Computed values

Hg<sub>4</sub>SSe<sub>3</sub> (Pm) / PET-MAD-S 1.6+D3(BJ) (machine-learned potential) (remark: without LO-TO splitting) / highest optical phonon frequency at Γ: 249 1/cm
PbMgSeTe (R3m) / PET-OMat-S (machine-learned potential) (remark: without LO-TO splitting) / highest optical phonon frequency at Γ: 209 1/cm
TaNbBi<sub>2</sub> intermetallic (Imm2) / PET-MAD-S 1.6+D3(BJ) (machine-learned potential) (remark: without LO-TO splitting) / highest optical phonon frequency at Γ: 238 1/cm
yttrium vanadium thallium carbide (Y<sub>3</sub>V<sub>3</sub>Tl<sub>2</sub>C<sub>2</sub>) (P-4m2) / PET-OMat-S (machine-learned potential) (remark: without LO-TO splitting) / highest optical phonon frequency at Γ: 609 1/cm
L12 Ni<sub>3</sub>Si, (001) biaxial strain, ε = +2% / GGA-PBEsol (remark: without LO-TO splitting) / highest optical phonon frequency at Γ: 332 1/cm
cubic GaN, [111] axis strained uniaxially by +1.5% / GGA-PBEsol (remark: without LO-TO splitting) / highest optical phonon frequency at Γ: 531 1/cm [observed: unstrained GaN (F-43m): highest zone-centre phonon = 552 cm⁻¹]
In<sub>4</sub>Al<sub>4</sub>P<sub>4</sub>Sb<sub>3</sub>As (R3m), (0001) biaxial strain, ε = +0.5% / GGA-PBE (remark: without LO-TO splitting) / highest optical phonon frequency at Γ: 404 1/cm
indium gallium aluminum oxide (InGa<sub>2</sub>AlO<sub>6</sub>) (R3) / MACE-MPA-0 (machine-learned potential) (remark: without LO-TO splitting) / highest optical phonon frequency at Γ: 647 1/cm
rock-salt TiN (Fm-3m), -0.75% biaxial strain in the (110) plane / MEAM (force field) (remark: without LO-TO splitting) / highest optical phonon frequency at Γ: 568 1/cm
KBiHf2O6 (Amm2) / SevenNet-0 (machine-learned potential) (remark: without LO-TO splitting) / highest optical phonon frequency at Γ: 731 1/cm
niobium tantalum nitride (NbTaN<sub>2</sub>) (P-6m2) / PET-OMat-S (machine-learned potential) (remark: without LO-TO splitting) / highest optical phonon frequency at Γ: 624 1/cm
Si<sub>5</sub>C<sub>3</sub> (P-43m) / GGA-PBEsol (remark: without LO-TO splitting) / highest optical phonon frequency at Γ: 651 1/cm
fluorite ZrO<sub>2</sub> / rigid-ion Morse (force field) (remark: without LO-TO splitting) / highest optical phonon frequency at Γ: 714 1/cm [observed: ZrO2 (monoclinic, P21/c): highest zone-centre phonon = 757 cm⁻¹ (highest Raman-active mode, Raman spectroscopy)]
GeHf<sub>5</sub>N<sub>8</sub> (Pm) / PET-MAD-S 1.6 (machine-learned potential) (remark: without LO-TO splitting) / highest optical phonon frequency at Γ: 865 1/cm
Sb<sub>2</sub>Se<sub>2</sub>Te (R-3m), (0001)-plane biaxial strain: +3%, cell clamped out of plane / PET-OMAD-S+D3(BJ) (machine-learned potential) (remark: without LO-TO splitting) / highest optical phonon frequency at Γ: 174 1/cm
Ge<sub>2</sub>SSe (R-3m) / GGA-PBEsol (remark: without LO-TO splitting) / highest optical phonon frequency at Γ: 245 1/cm
vanadium nitride (V<sub>2</sub>N) (P-3m1), in the Ta<sub>2</sub>N lattice / PET-OMat-S (machine-learned potential) (remark: without LO-TO splitting) / highest optical phonon frequency at Γ: 495 1/cm
indium aluminum arsenide (In<sub>2</sub>AlAs<sub>3</sub>) (I-4m2), [110] axis strained uniaxially by -1% / GGA-PBEsol (remark: without LO-TO splitting) / highest optical phonon frequency at Γ: 344 1/cm
SnGeSi4 (P3m1), +0.75% uniaxial strain along [1-100] / DFT-LDA (remark: without LO-TO splitting) / highest optical phonon frequency at Γ: 477 1/cm
CaSe2 (I4/mmm), +3% uniaxial strain along [001], other dimensions held / PET-MAD-S 1.6+D3(BJ) (machine-learned potential) (remark: without LO-TO splitting) / highest optical phonon frequency at Γ: 246 1/cm
CoAl3 (P4/mmm), +2.4% biaxial strain in the (001) plane, other dimensions held / GGA-PBEsol (remark: without LO-TO splitting) / highest optical phonon frequency at Γ: 299 1/cm
Zn<sub>2</sub>GeSiN<sub>4</sub> (Pc) / PET-MAD-S 1.6 (machine-learned potential) (remark: without LO-TO splitting) / highest optical phonon frequency at Γ: 861 1/cm
t-Te, [0001] axis strained uniaxially by +2.4% / GGA-PBE (remark: without LO-TO splitting) / highest optical phonon frequency at Γ: 125 1/cm [observed: unstrained Te (P3221): highest zone-centre phonon = 141 cm⁻¹ (Raman at room temperature)]
tetragonal PbTiO<sub>3</sub> (P4mm), (001) biaxial strain, ε = -0.5% / GGA-PBE (remark: without LO-TO splitting) / highest optical phonon frequency at Γ: 750 1/cm [observed: unstrained PbTiO3 (tetragonal perovskite, P4mm): highest zone-centre phonon = 626.8 cm⁻¹ (ceramic, 300 K, unpolarised Raman)]
aluminum gallium oxide (AlGaO<sub>3</sub>) (R3c) / GGA-PBEsol (remark: without LO-TO splitting) / highest optical phonon frequency at Γ: 702 1/cm
silver gallium aluminum oxide (Ag<sub>2</sub>GaAlO<sub>4</sub>) (P-6m2) / MACE-MPA-0 (machine-learned potential) (remark: without LO-TO splitting) / highest optical phonon frequency at Γ: 659 1/cm
MoCoNi intermetallic (I4mm) / MACE-MPA-0 (machine-learned potential) (remark: without LO-TO splitting) / highest optical phonon frequency at Γ: 212 1/cm
potassium niobium selenide (KNbSe<sub>3</sub>) (R3m) / GGA-PBE (remark: without LO-TO splitting) / highest optical phonon frequency at Γ: 253 1/cm
Ba<sub>2</sub>H<sub>3</sub>NSe<sub>6</sub> (P-62m) / MACE-MPA-0 (machine-learned potential) (remark: without LO-TO splitting) / highest optical phonon frequency at Γ: 2146 1/cm
Ge<sub>3</sub>Sb<sub>4</sub> (P31c) / GGA-PBEsol (remark: without LO-TO splitting) / highest optical phonon frequency at Γ: 208 1/cm
1T-TaSe2 (P-3m1) / optB88-vdW (remark: without LO-TO splitting) / highest optical phonon frequency at Γ: 257 1/cm
1T-SnSe<sub>2</sub> (P-3m1), [1-100] axis strained uniaxially by +1.5% / PBE+D3(BJ) (remark: without LO-TO splitting) / highest optical phonon frequency at Γ: 238 1/cm